- elpasolite-type AlNaRb$_2$F$_6$, vanadium substituting for Al, 1 in 4: HSE06 hybrid DFT (remark: doubtful) calculated widest DOS gap near the Fermi level E$_F$ 3.605 eV
- niobium pentoxide (P$\bar{1}$), Ge substituting for Nb (Ge$_{Nb}$), 1 in 8: DFT-LDA (remark: doubtful) calculated widest DOS gap near the Fermi level E$_F$ 1.791 eV [measured: undoped Nb2O5 (phase not stated): band gap = 3.41 eV]
- ScGaAl2N4 (Cmmm): RS-DDH calculated widest DOS gap near the Fermi level E$_F$ 3.397 eV, calculated HOMO-LUMO gap 3.397 eV
- MnNa$_2$GeO$_4$ (Pc), Cu substituting for Mn (Cu$_{Mn}$), 1 in 4: DD-r²SCANH (remark: doubtful) calculated widest DOS gap near the Fermi level E$_F$ 4.559 eV
- Cd$_2$MgS$_3$ (Immm), Br substituting for S (Br$_{S}$) (site 2 of 2), 1 in 15: DFT (PBEsol) calculated widest DOS gap near the Fermi level E$_F$ 0.697 eV, calculated HOMO-LUMO gap 0.000 eV
- ilmenite-type VCuO$_3$ (R$\bar{3}$), Bi substituting for vanadium (Bi$_{V}$), 1 in 8: r²SCAN+rVV10 calculated widest DOS gap near the Fermi level E$_F$ 0.310 eV, calculated HOMO-LUMO gap 0.000 eV
- cadmium diarsenide (I4$_1$22), Ni substituting for Cd (Ni$_{Cd}$), 1 in 8: HSE06 hybrid DFT calculated widest DOS gap near the Fermi level E$_F$ 0.630 eV, calculated HOMO-LUMO gap 0.630 eV [measured: undoped CdAs2 (I4122): band gap = 1.0 eV (298 K)]
- TlGeF$_2$Br (P$\bar{1}$), neutral vacancy on the Br sublattice (V$_{Br}$), 30-atom cell: DD-r²SCANH (remark: doubtful) calculated widest DOS gap near the Fermi level E$_F$ 2.300 eV
- Sn$_3$Zr$_2$S$_3$Se$_7$ (Cm): HSE06+D3(BJ) calculated widest DOS gap near the Fermi level E$_F$ 0.637 eV, calculated HOMO-LUMO gap 0.637 eV
- Fr$_2$GeP$_2$ (Ibam), neutral interstitial Ge (Ge$_{i}$), 30-atom cell: HSE06 hybrid DFT calculated widest DOS gap near the Fermi level E$_F$ 1.294 eV, calculated HOMO-LUMO gap 1.294 eV
- germanium dioxide (I4/m): DFT (PBEsol) calculated widest DOS gap near the Fermi level E$_F$ 2.900 eV, calculated HOMO-LUMO gap 2.900 eV [measured: GeO2 (rutile, P42/mnm): band gap = 4.68 eV (10 K, optical absorption)]
- Zn$_2$HgPbTe$_4$ (Pmm2), neutral interstitial Pb (Pb$_{i}$), 32-atom cell: HSE06 hybrid DFT calculated widest DOS gap near the Fermi level E$_F$ 1.119 eV, calculated HOMO-LUMO gap 1.119 eV
- P$_2$S$_7$ (P$\bar{1}$), Sb substituting for S (Sb$_{S}$) (site 3 of 7), 1 in 28: HSE06+D3 calculated widest DOS gap near the Fermi level E$_F$ 1.699 eV, calculated HOMO-LUMO gap 1.699 eV, total magnetization of the cell 1 Bohr magnetons, highest spin magnetic moment among all atomic sites 0.558 Bohr magnetons
- Ag$_2$B$_2$S$_3$Se (C2): GW (G0W0@r²SCAN) calculated widest DOS gap near the Fermi level E$_F$ 2.661 eV, calculated HOMO-LUMO gap 2.661 eV
- cinnabar-type mercury selenide (P3$_2$21): HSE06 hybrid DFT calculated widest DOS gap near the Fermi level E$_F$ 1.225 eV, calculated HOMO-LUMO gap 1.225 eV [measured: HgSe (F-43m): band gap = 0.0 eV (zero-gap material)]
- Ga$_2$In$_2$P$_3$As (Cm), Al substituting for In (Al$_{In}$) (next to 4 P), 1 in 8: r2SCAN meta-GGA calculated widest DOS gap near the Fermi level E$_F$ 0.988 eV, calculated HOMO-LUMO gap 0.988 eV